{"formula": "ordered CaSe0.75S0.25", "sg": "Pm-3m", "xc": "PET-OMAD-S (machine-learned potential)", "polycrystalline transverse sound velocity [km/s]": 3.075, "elastic Debye temperature θD [K]": 349.0}
{"formula": "Al2BAs3", "sg": "P3m1", "case": "+3.6% shear strain between [1-100] and [0001]", "xc": "GGA-PBEsol", "remark": "without LO-TO splitting", "highest optical phonon frequency at Γ [cm⁻¹]": 629}
{"formula": "InBPSb", "sg": "P3m1", "xc": "DFT-LDA", "remark": "doubtful: the gap is so narrow that the bands may be inverted", "direction-averaged hole mass mh (harmonic mean) [mₑ]": 0.193}
{"formula": "aluminum", "case": "-1% axial strain in the [110] direction", "xc": "PET-MAD-S 1.6 (machine-learned potential)", "V/N [Å3/atom]": 15.9, "experiment": "unstrained Al (Fm-3m): volume 16.41 Å³/atom (diffraction)"}
{"formula": "NbP", "sg": "P-6m2", "xc": "PET-OMAD-S (machine-learned potential)", "C44 [GPa]": 170.1, "VRH Poisson's ratio": 0.258, "aggregate compressional wave velocity VP [km/s]": 6.844, "polycrystalline transverse sound velocity [km/s]": 3.908, "elastic Debye temperature θD [K]": 518.2}
{"formula": "RbS3Cl", "sg": "R3m", "xc": "r²SCAN", "remark": "doubtful", "direction-averaged hole mass mh (harmonic mean) [mₑ]": 3.072}
{"formula": "BaPb3F8", "sg": "Pm-3m", "xc": "GGA-PBEsol", "ρ [g/cm3]": 7.173, "mean NN distance [Å]": 2.567, "lattice parameter a [Å]": 5.952, "average nearest-neighbor distance around Pb (CN = 8) [Å]": 2.562, "average nearest-neighbor distance around Ba (CN = 8) [Å]": 2.625}
{"formula": "Mg2AgPdSb2", "sg": "P-4m2", "xc": "PET-OMAD-S (machine-learned potential)", "GH [GPa]": 25.77, "VRH Young's modulus [GPa]": 68.71, "highest Gamma-point phonon wavenumber of the calculated cell [cm⁻¹]": 224.9, "energy of mixing ΔE_mix (reference states: MgPdSb and MgAgSb, both in space group F-43m) [meV atom⁻¹]": -5.418, "VRH Poisson's ratio": 0.333, "aggregate compressional wave velocity VP [km/s]": 3.972}
{"formula": "chalcopyrite zinc germanium arsenide", "xc": "PET-OMAD-S (machine-learned potential)", "V/N [Å3/atom]": 22.4, "experiment": "volume 22.40 Å³/atom (diffraction)"}
{"formula": "CdCl2-type cadmium(II) bromide", "case": "+1.5% axial strain in the [11-20] direction", "xc": "DFT-LDA", "elastic strain energy [meV atom⁻¹]": 0.758, "axial stress under uniaxial loading (tensile positive) [GPa]": 0.642}
{"formula": "indium(III) nitride", "xc": "PET-OMAD-S (machine-learned potential)", "bulk modulus B0 [GPa]": 130, "experiment": "bulk modulus 125.5 GPa (wurtzite, X-ray diffraction)"}
{"formula": "ZrSiC2", "sg": "R3m", "case": "+1.5% axial strain in the [0001] direction", "xc": "GGA-PBEsol", "calculated E_gap [eV]": 0.90}
{"formula": "boron nitride", "sg": "F-43m", "case": "(001) plane strained biaxially by +2%", "xc": "HSE06@PBE", "calculated E_gap [eV]": 5.32, "experiment": "unstrained BN (cubic, F-43m): band gap 6.2 eV (indirect)"}
{"formula": "body-centered cubic gold", "xc": "GGA-PBEsol", "remark": "doubtful", "lattice parameter a [Å]": 3.242, "mean NN distance [Å]": 2.807}
{"formula": "Ru2RhPt", "sg": "I4/mmm", "xc": "WC+SOC", "calculated E_gap [eV]": 0.00}
{"formula": "CaMg2Bi2", "sg": "P-3m1", "case": "4 GPa", "xc": "GGA-PBEsol", "V/N [Å3/atom]": 27.0, "experiment": "CaMg2Bi2 (P-3m1) at ambient pressure: volume 29.57 Å³/atom (173 K, diffraction)"}